Calculated properties

## AuBSe2 (P3m1)
GGA-PBE results
volume per atom: 21.3 Å3/atom

## AuTe2I (Pmma)
PET-OMat-S (machine-learned potential) results
volume per atom: 32.2 Å3/atom
experiment: volume 30.24 Å³/atom (diffraction)

## NbZrGeO6 (P3m1)
MACE-MPA-0 (machine-learned potential) results
volume per atom: 11.7 Å3/atom

## Zr2CN (P4/mmm)
GGA-PBE results
volume per atom: 12.5 Å3/atom

## Zn4S3Se (P3m1)
PET-MAD-S 1.6 (machine-learned potential) results
volume per atom: 20.4 Å3/atom

## Cd2ZnS3 (Imm2)
LDA results
volume per atom: 22.3 Å3/atom

## AgCuS (Cmcm)
GGA-PBEsol results
volume per atom: 17.8 Å3/atom
experiment: volume 18.00 Å³/atom (diffraction)

## Ni3In2Sb2 (Cm), +3% (010) biaxial strain
PET-OMat-S (machine-learned potential) results
volume per atom: 18.7 Å3/atom

## TiVO4 (Pmn2_1)
vdW-DF results
volume per atom: 10.7 Å3/atom

## VTa2NbO8 (Pm)
GGA-PBEsol results
volume per atom: 11.3 Å3/atom

## PdAuPb4 (I422)
EAM (force field) results
remark: doubtful: it relaxed to a cell whose proportions differ from the given one's by over 8%
volume per atom: 25.7 Å3/atom

## Ga3AlP4 (Cm)
SevenNet-0 (machine-learned potential) results
volume per atom: 20.9 Å3/atom

## rhombohedral Sb (R-3m)
GGA-PBEsol results
volume per atom: 29.9 Å3/atom
experiment: volume 29.99 Å³/atom (78 K, diffraction)

## ordered InP0.25As0.75 (Cm)
LDA results
volume per atom: 27.0 Å3/atom

## ZrTiMo2Si4 (Pmm2)
GGA-PBE results
volume per atom: 15.8 Å3/atom

## EuPdPtAs2 (P4/nmm), -3% biaxial strain in the (001) plane
GGA-PBE results
volume per atom: 19.6 Å3/atom